DFT results

Compound; Space group; Case; Functional; Remark; Result; measured
Nb2In4C5(0001) surface; No. 166; -; r2SCAN; -; electron work function 2.68 eV; -
α-Sr2CrO4; -; bands: r2scan, kelvin: 600; r2SCAN+DMFT on the frontier bands at 600 K, paramagnetic; -; screened local moment along a single axis in paramagnetic frontier-band DMFT 2 μB; -
LaGeS3; No. 14; -; r2SCANh; -; net magnetization 0.00 μB/atom; -
B20 RuSi(211) surface; -; -; r2SCAN; may be polar; surface formation energy 2.51 J m⁻²; -
2H beta-GaSe; -; temperature: 300, bands: hse06, carriers: holes, doping: 19; strained cells' stresses (r2SCAN+rVV10); -; longitudinal (P-wave) modulus fed into AMSET 58 GPa; -
h-GaTe; -; -; r2SCAN+rVV10; -; B0 26 GPa; GaTe (C2/m): bulk modulus = 30 GPa (lattice constants under pressure)
ThRhSi3; I4mm; (100) surface; r2SCAN; -; surface formation energy 1.36 J m⁻²; -
BeGeAs2; No. 122; temperature: 300, mass of: Be, mass: 112.4; Boltzmann equation in r2SCAN+rVV10, with Be's mass set to 112.4; -; "relative coherence contribution to the lattice thermal conductivity at room temperature (BTE, r2SCAN, one element's mass changed) 0.72 %; Γ_4ph/Γ_total of heat-carrying phonons at room temperature (r2SCAN, BTE, mass of one element changed) 6.5 %; phonon mean free path at 50% cumulative lattice thermal conductivity at room temperature (BTE, r2SCAN, one element's mass changed) 459.3 nm; lattice thermal conductivity along the a axis at room temperature from the Boltzmann transport equation in r2SCAN with the atomic mass of one element changed 29.35 W m-1 K-1; r2SCAN lattice thermal conductivity κ_lat in the b direction at room temperature from the Boltzmann transport equation with one element's mass altered 29.35 W m-1 K-1; κL along c at room temperature (r2SCAN BTE, mass of one atomic species changed) 28.07 W m-1 K-1"; -